Crystal & Symmetry & Case & Theory & Remark & Result & observed \\
\hline
digallium pentatelluride & No. 87 & - & DFT-PBE & - & static ε_r 22.8 & - \\
InN & P63/mmc & - & DFT (LDA) & - & calculated E_gap 0.00 eV & InN (P63mc): band gap = 0.7 eV (300 K, direct) \\
tungsten molybdenum oxide (WMo3O12) & No. 6 & - & r2SCAN+rVV10 & - & m_h* (harmonic average over directions) 1.740 m₀ & - \\
zirconium molybdenum nitride (ZrMo2N3) & No. 182 & (11-20) biaxial strain, ε = +2.4% & DFT (r2SCAN) & - & calculated E_gap 0.00 eV & - \\
ilmenite-type ZnSnO3 & R-3 & +0.5% biaxial strain in the (10-10) plane & SevenNet-l3i5+D3(BJ) (machine-learned potential) & - & strain-induced change in total energy 0.391 meV/atom; average in-plane stress (σ_xx + σ_yy)/2 (tensile > 0) 1.059 GPa & - \\
hafnium cobalt nickel silicide (HfCoNiSi2) & No. 119 & (110) biaxial strain, ε = +2.4% & DFT-PBEsol & - & average volume per atom 13.6 A^3/atom & - \\
tantalum niobium vanadium nitride (TaNb3VN5) & No. 8 & - & DFT-PBE & - & calculated E_gap 0.00 eV & - \\
vanadium indium carbide (V2InC) & No. 194 & uniaxial [1-100] strain of -1.5% & DFT-PBEsol & - & average volume per atom 12.9 A^3/atom & - \\
strontium titanium ruthenium oxide (Sr2TiRuO6) & No. 123 & (100) biaxial strain, ε = +1.2% & PET-OMat-S (machine-learned potential) & - & strain-induced change in total energy 3.323 meV/atom; average in-plane stress (σ_xx + σ_yy)/2 (tensile > 0) 3.530 GPa & - \\
Ge3SO6 & No. 11 & - & rev-vdW-DF2 & - & electron effective mass 0.92 m₀ & - \\
Cd5Hg5S2Se8 & No. 8 & - & PW91 & doubtful: it includes the strain energy of another functional's geometry & formation energy -0.40 eV per atom & - \\
MnCo3 intermetallic & No. 187 & - & MEAM (force field) & - & bulk modulus K 184 GPa & - \\
iron aluminum oxide (Fe3AlO6) & No. 146 & - & PET-OMat-S (machine-learned potential) & - & elastic stiffness c44 90.77 GPa; Hill-averaged Poisson ratio 0.292; longitudinal wave velocity of the polycrystalline aggregate 8.223 km/s; shear sound speed (polycrystalline) 4.454 km/s; Debye temperature (elastic) 684.8 K & - \\
O3-NaScO2 & No. 166 & - & DFT-PBEsol & - & crystal density 3.569 g/cm^3; avg. NN distance r_NN 2.201 Å; unit-cell edge length a 3.151 Å; c-axis lattice parameter 16.23 Å; average nearest-neighbor distance at the 6-coordinate Sc site 2.127 Å & a = 3.166, c = 16.27 Å (diffraction) \\
HfSSe & P21/m & +1.6% uniaxial strain along [001], other dimensions held & r2SCAN+rVV10 & without LO-TO splitting & highest Γ-point phonon frequency 310 cm-1 & - \\
gallium aluminum nitride (GaAl2N3) & No. 71 & uniaxial [100] strain of +1.6% & DFT (LDA) & - & average volume per atom 8.6 A^3/atom & - \\